Simulation summary

Ag2IBr (P4/nmm) by PBE (remark: without LO-TO splitting) → top optical phonon 122 cm-1
SrCaPt10 (P6/mmm) by PET-MAD-S 1.6 (machine-learned potential) (remark: without LO-TO splitting) → top optical phonon 253 cm-1
Li4AsH (I41/a), -0.75% uniaxial strain along [001] by r2SCAN+D3(BJ)-ATM (remark: without LO-TO splitting) → top optical phonon 964 cm-1
TaIrO4 (Cmmm) by PBE (remark: without LO-TO splitting) → top optical phonon 712 cm-1
cubic Ag2O (Pn-3m) by SevenNet-0 (machine-learned potential) (remark: without LO-TO splitting) → top optical phonon 468 cm-1; vs measured: highest zone-centre phonon 540 cm⁻¹ (powder, 300 K, far-infrared absorption)
trigonal tellurium (P3221), uniaxially strained by +1.2% along [0001] by r2SCAN (remark: without LO-TO splitting) → top optical phonon 140 cm-1; vs measured: unstrained Te (hexagonal (trigonal) tellurium, P3121): highest zone-centre phonon 141.1 cm⁻¹ (Raman)
GaAl3As2N6 (P3m1) by PET-MAD-S 1.6 (machine-learned potential) (remark: without LO-TO splitting) → top optical phonon 820 cm-1
Sn2FeNbO6 (P4/mmm) by SevenNet-0 (machine-learned potential) (remark: not the ground state; without LO-TO splitting) → top optical phonon 614 cm-1
YGaN2 (Pmc21) by PET-OMAD-S+D3(BJ) (machine-learned potential) (remark: without LO-TO splitting) → top optical phonon 680 cm-1
rutile hafnium oxide (P42/mnm) by PBE (remark: without LO-TO splitting) → top optical phonon 767 cm-1; vs measured: HfO2 (monoclinic, P21/c): highest zone-centre phonon 774 cm⁻¹ (highest Raman-active mode, Raman spectroscopy)
hcp rhodium (P63/mmc), uniaxially strained by +2.4% along [11-20] by PET-OMat-S (machine-learned potential) (remark: without LO-TO splitting) → top optical phonon 251 cm-1
NbWMoSi6 (I4mm) by PET-OMat-S (machine-learned potential) (remark: without LO-TO splitting) → top optical phonon 416 cm-1